DFT results

Q: What does DFT (PBE) give for tetragonal LaPt₂Si₂ (P4/nmm, no. 129) (spin-paired calculation)?
A: The computed band gap is 0.00 eV.
As measured, LaPt2Si2 (P4/nmm) has a band gap of 0 eV (a metal, no gap).